First-principles data

compound; symmetry; case; theory; mean atomic volume [Å³/atom]; experiment
rhombohedral Ga₃Al₂P₄As; R3m, No. 160; +1.5% biaxial strain in the (0001) plane; PET-OMat-S+D3(BJ) (machine-learned potential); 21; -
triclinic Mg₃ZnPb₂S₄Se₂; P1, No. 1; +0.75% biaxial strain in the (001) plane; PET-OMat-S (machine-learned potential); 27; -
M-niobium pentoxide; -; -; DFT (PBEsol); 14; volume 14.29 Å³/atom (diffraction)
hexagonal CaNiPH; P6₃mc, No. 186; -; MACE-MPA-0 (machine-learned potential); 15; -
MgAl2SnO6; P-3m1; at 1.5 GPa; SCAN+rVV10; 11; -
cubic intermetallic CoPd₇; Fm3̄m, No. 225; -; hybrid DFT (HSE06); 15; -
tetragonal intermetallic Ba₃ScPt₄; P4/mmm, No. 123; -; HSE03; 25; -
orthorhombic In₃Ga₂PSb₄; Imm2, No. 44; -; DFT (r2SCAN); 31; -
rhombohedral Li₅HF₄; R3̄m, No. 166; -; DFT (PBEsol); 8; -
Hg3S2Se; P-4m2; P-4m2 order with 22% unlike pairs; PET-OMat-S (machine-learned potential); 28; -
tetragonal zirconium lithium germanide (ZrLiGe); I4/mmm, No. 139; -; DFT (r2SCAN); 18; -
orthorhombic intermetallic BaIr₂Ga₅; Immm, No. 71; -; MACE-MPA-0 (machine-learned potential); 21; -
monoclinic strontium calcium nickel fluoride (SrCaNi₄F₁₂); C2/m, No. 12; -1% biaxial strain in the (001) plane; DFT (r2SCAN); 13; -
L12 ScIr3; Pm-3m; at 2 GPa; DFT (r2SCAN); 15; -
NaAuH2S2; Pm; -; DFT (PBEsol); 17; -
RuAgCo; Pmm2; -; DFT (PBEsol); 14; -
Sr6CTeCl6; P4/mmm; -; PET-OMat-S (machine-learned potential); 32; -
tetragonal indium gallium aluminum phosphide (InGa₂Al₂P₅); I4̄m2, No. 119; -; GFN1-xTB (tight binding); 23; -
Rb2LiSbF6; Fm-3m; -; PET-MAD-S 1.6+D3(BJ) (machine-learned potential); 15; -
monoclinic intermetallic V₁₀Ru; C2/m, No. 12; +1% biaxial strain in the (001) plane; DFT (PBEsol); 13; -
orthorhombic intermetallic ZrTaMo₄; Cmmm, No. 65; -; DFT (r2SCAN); 17; -
rhombohedral gallium aluminum arsenide (Ga₄Al₃As₇); R3, No. 146; at 2 GPa; SOGGA; 22; -
rhombohedral intermetallic Ti₃In₂; R3̄m, No. 166; -; DFT (PBEsol); 18; -
NiAs-type barium oxide; P6₃/mmc, No. 194; -2% biaxial strain in the (10-10) plane; DFT (PBEsol); 20; -
tetragonal tantalum germanide (Ta₂Ge); I4/mmm, No. 139; -; AM05; 17; -
tetragonal intermetallic Mn₂NiIn₃; P4/mmm, No. 123; +1% biaxial strain in the (110) plane; SevenNet-0 (machine-learned potential); 17; -
monoclinic titanium molybdenum rhenium selenide (TiMoReSe₆); Cm, No. 8; -1.2% biaxial strain in the (010) plane; r2SCAN+rVV10; 20; -
tetragonal tantalum ruthenium aluminum germanide (TaRu₂Al₂Ge); I4/mmm, No. 139; -; DFT (PBEsol); 14; -
GeZrTi2O8; P422; -; DFT (PBEsol); 10; -
tetragonal lead tin zinc selenide (PbSnZnSe₃); I4mm, No. 107; at 3 GPa; PET-MAD-S 1.6 (machine-learned potential); 25; -
tetragonal PbVNO₂; P4/mmm, No. 123; -; DFT (r2SCAN); 12; -
Cd3Be2Se4Te; R3m; -; hybrid DFT (HSE06); 25; -